Cs2RbPF6 (Fm-3m), on the lattice of Cs2RbAsF6 by HSE12s+SOC -> theoretical band gap 5.18 eV
CdZn4S4Se (Imm2), on the lattice of MgZn4S4Se by HISS+SOC -> theoretical band gap 3.18 eV
AgAlSnS4 (I-4), -0.8% (001) biaxial strain by HSE06 -> theoretical band gap 2.83 eV
MoCu (P4/mmm), at the lattice parameters of MoIr by HSE06 -> theoretical band gap 0.00 eV
RbSnSb (R3m) by HSE12s -> theoretical band gap 0.67 eV
CdLaY (Cmcm) by PBEsol -> theoretical band gap 0.00 eV
SrZn2Cl2F4 (Cm) by HSE06 -> theoretical band gap 6.30 eV
Au3TaTe4 (P-43m) by evGW0@PBEsol -> theoretical band gap 1.69 eV
sodium hydrogen fluoride (Pnnm) by r2SCAN+D3(BJ)-ATM -> theoretical band gap 8.16 eV
silver gallium oxide (I-42d) by vdW-DF-cx -> theoretical band gap 0.00 eV; vs measured: AgGaO2 (R-3m): optical gap 2.4 eV (powder, optical onset)
barium cyanamide (R-3m) by evGW0@r2SCAN -> theoretical band gap 4.62 eV
Sr2CuZn (R3m) by vdW-DF3-opt2 -> theoretical band gap 0.00 eV